Computed values

When Al3As2Sb [C2221] is calculated with PET-OMat-S+D3(BJ) (machine-learned potential), the mean atomic volume is 24.7 Å³/atom.

We ran DFT-PBE on Ba2AlNbO6 [P4/mmm] and found that its mean atomic volume is 13.2 Å³/atom.

When ordered In0.75Ga0.25P0.25Sb0.5As0.25 [Pmm2] (uniaxially strained by -2% along [001]) is calculated with PBE+D3, the mean atomic volume is 30.1 Å³/atom.

When ScCo4Si [P-6m2] (+2.4% isotropic strain within the (0001) plane) is calculated with PET-OMat-S (machine-learned potential), the mean atomic volume is 13.2 Å³/atom.

When Hf5NbN6 [C2/m] (uniaxially strained by -2% along [100]) is calculated with MACE-MPA-0 (machine-learned potential), the mean atomic volume is 11.5 Å³/atom.

We ran PET-OMAD-S (machine-learned potential) on MgW [Cmmm] (-1.5% isotropic strain within the (001) plane) and found that its mean atomic volume is 16.2 Å³/atom. As measured, unstrained MgW (P2/c) has a volume of 32.58 Å³/atom (diffraction).

When FePt2Ni [P4/mmm] (+1% biaxial strain in the (110) plane) is calculated with DFT-PBE, the mean atomic volume is 13.9 Å³/atom.

When rutile-type ZrO2 [P42/mnm] is calculated with PET-OMat-S+D3(BJ) (machine-learned potential), the mean atomic volume is 12.9 Å³/atom. Experimentally, ZrO2 (P21/c) has a volume of 11.88 Å³/atom (diffraction).

When Hf4CN2 [I4/mmm] is calculated with DFT-PBEsol, the mean atomic volume is 13.4 Å³/atom.

We ran PET-OMat-S (machine-learned potential) on Pt3Au [Pm-3m] and found that its mean atomic volume is 16.1 Å³/atom.

When Fe2CoNiB4 [Pm] (+3% isotropic strain within the (010) plane) is calculated with MACE-MPA-0 (machine-learned potential), the mean atomic volume is 8.0 Å³/atom.

We ran SevenNet-0 (machine-learned potential) on CoPdNi2Ge4 [Pm] and found that its mean atomic volume is 14.3 Å³/atom.

When ZnSiP2 [Ama2] is calculated with revPBE, the mean atomic volume is 20.1 Å³/atom.

When hexagonal TiB2 is calculated with rev-vdW-DF2, the mean atomic volume is 8.5 Å³/atom. Experiment gives it a volume of 8.59 Å³/atom (diffraction).

We ran PET-OMat-S (machine-learned potential) on AuInO2 [P63/mmc] (uniaxially strained by +2.4% along [11-20]) and found that its mean atomic volume is 15.6 Å³/atom.

When Ba3ZrTi2O9 [P4/mmm] is calculated with MACE-MPA-0 (machine-learned potential), the mean atomic volume is 13.9 Å³/atom.